Benchmark for CaFe2(PO4)2(OH) (Pbam)

Volume: calculated: r2SCAN+U 11.06 Å³/atom | experiment: 10.98 Å³/atom (diffraction)
Density: calculated: r2SCAN+U 3.59 g/cm³ | experiment: 3.615 g/cm³ (melonjosephite, X-ray cell)